DFT results

compound & space group & case & theory & remark & result & experiment \\
\hline
orthorhombic C2Ge2Si3Sn & Cmm2 & - & PBEsol & - & E_form 0.35 eV per atom & - \\
ilmenite-type O3SnZn & R-3 & (0001) biaxial strain, ε∥ = +1.5%, ε⊥ = 0 & PET-OMat-S (machine-learned potential) & - & strain energy per atom 6.222 meV per atom; half-trace of the in-plane stress tensor (compression negative) 5.471 GPa & - \\
monoclinic Ge3Pt8Si5 & Pm & - & PBE & - & density of states N(E) averaged over approximately EF ± 0.4 eV 0.286 states/eV per atom & - \\
tetragonal Br4F2Na3Sc & I4/mmm & - & WC & - & theoretical VBM–CBM gap 3.47 eV & - \\
tetragonal GeSbScTe4 & I-4m2 & - & HSE06 & - & theoretical VBM–CBM gap 0.00 eV & - \\
MgZnO2 & Ima2 & +2.25% uniaxial strain along [010] & PBEsol & - & average volume per atom 11.9 Å³ per atom & - \\
trigonal BaMgNNa2O8P & P3 & +1.2% axial strain in the [11-20] direction & rev-vdW-DF2 & doubtful & mh* (harmonic average over directions) 3.311 m_e & - \\
orthorhombic LaO3Sc & Pnma & - & PBEsol & - & lattice parameter a 5.764 angstrom; unit-cell parameter b 8.039 angstrom; c lattice constant 5.639 angstrom; density 5.894 g/cm^3; mean nearest-neighbour distance 2.144 angstrom & a = 5.791, b = 8.095, c = 5.68 Å (diffraction, on the paper's own axes), density = 5.786 g/cm³ (perovskite, from unit-cell volume) \\
orthorhombic HfSi8Ti7 & Fmmm & +1% (100) biaxial strain & r²SCAN & - & d_max from Ti to its first coordination shell 2.910 angstrom; strain along the (100) plane normal -0.956 % & - \\
Si5C3Ge2 & Imm2 & at 6 GPa & LDA & - & density of states N(E) averaged over approximately EF ± 0.2 eV 0.185 states/eV per atom & - \\
α-cristobalite SiO2 & P41212 & -1.5% uniaxial strain along [001], other dimensions held & HSE06@PBE & - & theoretical lowest direct bandgap 7.333 eV & unstrained SiO2 (P42/mnm): optical gap = 8.75 eV (single crystal, 290 K, optical absorption threshold) \\
AlInSb2 & F-43m & - & LDA & - & E − E(P-4m2 ordering) 6.052 meV per atom & - \\
hexagonal AgCuLi2S2 & P-6m2 & 8 GPa & HSEsol & - & theoretical lowest direct bandgap 1.157 eV & - \\
orthorhombic Ge2TiW & Pmm2 & -0.75% axial strain in the [001] direction & r²SCAN & - & density of states N(E) averaged over approximately EF ± 0.2 eV 0.387 states/eV per atom; average electron speed at the Fermi level 6.274 10⁵ m/s; strain energy per atom 0.523 meV per atom; uniaxial normal stress (compression negative) -1.271 GPa & - \\
MgCoO2 & Pmc21 & -1.5% biaxial strain in the (001) plane & PBEsol & - & total magnetic moment per atom 0.00 μB/atom & - \\
trigonal C2HfSi & P3m1 & - & r²SCAN & - & me* 0.64 m_e & - \\
Sr3Al2Sn2 & Immm & +4.5% biaxial strain in the (001) plane, other dimensions held & PBEsol & - & density of states N(E) averaged over approximately EF ± 0.2 eV 0.333 states/eV per atom; strain energy per atom 33.21 meV per atom; half-trace of the in-plane stress tensor (compression negative) 3.465 GPa & - \\
CrFeB2 & I41md & +2% uniaxial strain along [110] & revPBE & - & density of states N(E) averaged over approximately EF ± 0.2 eV 0.546 states/eV per atom; spin polarization near the Fermi level -15.34 %; maximum local spin moment 1.642 Bohr magnetons & - \\
HgZnSTe & R3m & - & Stillinger-Weber (force field) & - & lowest optical-branch frequency at the BZ center (negative for an imaginary mode) 60.01 cm-1 & - \\
rhombohedral AlGaIn2O6 & R3 & 6 GPa & PBE+D3 & - & mh* (harmonic average over directions) 1.967 m_e & - \\
trigonal AlGaP2 & P3m1 & - & PET-MAD-S 1.6 (machine-learned potential) & - & average volume per atom 20.4 Å³ per atom & - \\
orthorhombic AlBN2 & Amm2 & 1.5 GPa & rVV10 & - & theoretical VBM–CBM gap 2.61 eV & - \\
SiGe2N4 & P21/m & +3% biaxial strain in the (010) plane, other dimensions held & PBEsol & doubtful & mh* (harmonic average over directions) 4.180 m_e & - \\
Ta4VC5 & I4/mmm & +2% uniaxial strain along [100] & PET-OMAD-S (machine-learned potential) & - & strain energy per atom 4.652 meV per atom; uniaxial normal stress (compression negative) 7.179 GPa & - \\
rhombohedral BiGaIn2O6 & R3 & - & MACE-MPA-0 (machine-learned potential) & - & lowest optical-branch frequency at the BZ center (negative for an imaginary mode) 97.60 cm-1 & - \\
Ag6BiSbSe6 & R3 & - & WC & - & theoretical VBM–CBM gap 0.62 eV & - \\
rhombohedral LaRbS2 & R-3m & +2.4% (10-10) biaxial strain & r²SCAN & - & theoretical lowest direct bandgap 3.201 eV & - \\
orthorhombic Co4Fe3Ni5 & Pmm2 & - & PBEsol & - & total magnetic moment per atom 1.45 μB/atom & - \\
baddeleyite (O2Zr) & - & - & LDA & doubtful: it includes the strain energy of another functional's geometry & energy relative to the Pca21 phase -12.04 meV per atom & - \\
Pb2ZrTiO6 & Pmm2 & +2.4% biaxial strain in the (010) plane, other dimensions held & r2SCAN+rVV10 & - & theoretical lowest direct bandgap 2.802 eV & - \\
TaMoSe4 & P-6m2 & -2.25% biaxial strain in the (0001) plane & vdW-DF-cx & - & density of states N(E) averaged over approximately EF ± 0.2 eV 0.443 states/eV per atom & - \\
Ti2Nb2CN3 & Pmmm & +1% uniaxial strain along [010], other dimensions held & PBEsol & - & density of states N(E) averaged over approximately EF ± 0.2 eV 0.402 states/eV per atom; strain energy per atom 1.974 meV per atom; uniaxial normal stress (compression negative) 6.550 GPa & - \\